r2SCAN gives Co13Ge3 (Pm-3m) a magnetic moment of 1.36 μB/atom.
r2SCAN gives ReBe2 (P63/mmc) a bulk modulus of 255 GPa.
r2SCAN+U predicts that K2O5V2 (P4/mmm) has a density of 3.70 g/cm³, a ΔE vs. competing phases of 229 meV per atom and a D(EF) of 0.24 per eV per atom.
r2SCAN gives MnSn(BO3)2 (R-3) a largest site-resolved magnetic moment of 4.29 Bohr magnetons, a net magnetization of 0.00 T and an energy change from FM to the most stable non-FM ordering of -2 meV per magnetic atom. Measurements on it find a saturation moment per atom of 0.502 μB (powder, in a saturating field, 1.8 K, saturation magnetization in fields up to 14 T).